Computed values

| Compound | Space group | System | experimental value | Functional | Remark | Result |
|---|---|---|---|---|---|---|
| tetragonal ordered Hf₀.₇₅Zr₀.₂₅O₂ | No. 121 | - | - | MACE-MPA-0+D3(BJ) (machine-learned potential) | - | highest zone-centre vibration of the computed cell 702.7 cm⁻¹; energy of mixing from ZrO2 and HfO2 in the P42/nmc structure 0.979 meV/atom |
| Ga5As4Sb | Imm2 | (010) surface, 10.2 Å film | - | DFT-PBE | doubtful: it includes the strain energy of another functional's geometry | surface energy 0.53 J/m2 |
| LaBiI₆ | - | two-dimensional (2D) nanosheet | - | DFT-HSE06 | - | electron affinity 3.46 eV |
| monoclinic ordered Sc₀.₅Al₀.₅N | No. 12 | neutral antisite Al on the Sc sublattice (site 1 of 2), 24-atom supercell | - | DFT (LDA) | - | calculated widest gap near the Fermi level 0.942 eV; calculated gap between filled and empty levels 0.942 eV |
| TaNbN2 | Imm2 | - | - | PET-MAD-S 1.6 (machine-learned potential) | - | lowest optical phonon at the zone centre (negative if imaginary) 209.8 cm⁻¹ |
| rhombohedral YAlO₃(112̄0) slab | No. 167 | film thickness 5.3 Å | - | DFT-PBEsol | - | calculated smallest direct gap 4.078 eV |
| IrO2 | Pa-3 | (110) surface, 5.2 Å film | - | r2SCAN+D3(BJ)-ATM | doubtful: the cells may differ in a second way, such as a distortion that only some of them made, so their differences needn't come from the stated change | density of states within about 0.2 eV of the Fermi level 0.311 states/eV per atom |
| rhombohedral InTe | No. 160 | two-dimensional (2D) nanosheet, 2-layer | InTe (P63/mmc): band gap = 1.8 eV (film, 2 layers, scanning tunnelling spectroscopy) | HSE06@PBE | - | calculated band gap 1.47 eV |
| Hf2ZrTaO8 | Amm2 | neutral O vacancy (site 2 of 6), 24-atom cell, from the pure elements | - | DFT-r2SCAN | doubtful: it includes the strain energy of another functional's geometry | formation energy 4.60 eV |
| trigonal LaYO₃ | No. 156 | - | - | DFT-PBEsol | - | lattice constant a 3.779 Å; lattice constant c 5.912 Å |
| rock-salt ZrN | Fm-3m | - | formation enthalpy = -87 kcal/mol (298 K) | DFT-PBE | - | formation energy -1.76 eV/atom |
| tetragonal HfVGe(001) slab | No. 139 | film thickness 14.4 Å | - | DFT-PBE | - | density of states within about 0.2 eV of the Fermi level 0.665 states/eV per atom |